Simulation summary

compound & symmetry & system & functional & calculated band gap E_g [eV] & measured \\
\hline
ZnSe & - & uniaxially strained by +1% along [111] & r2SCAN & 1.82 & unstrained ZnSe (F-43m): band gap 2.69 eV \\
graphite (C) & P6₃/mmc & biaxial ε_∥ = +2.4%, (0001) plane & GFN1-xTB (tight binding) & 0.00 & unstrained C (graphite, P63/mmc): band gap 0.0 eV (0 K) \\
GaP & - & biaxial ε_∥ = +0.8%, (001) plane & GW (G₀W₀@PBE) & 2.03 & unstrained GaP (F-43m): band gap 2.26 eV (300 K) \\
VZrC₂ & P6̄m2 & at the lattice parameters of VTaC₂ & PBEsol & 0.00 & - \\
calcite-type GaBO₃ & R3̄c & - & r2SCAN & 4.87 & - \\
Li₃Ga₂ & R3̄m & - & LDA & 0.00 & - \\
Ca2PI & R-3m & at 8 GPa & HSE06@PBE & 1.85 & - \\
rutile GeO2 & P42/mnm & - & PBE & 1.61 & band gap 4.68 eV (rutile, 10 K, optical absorption) \\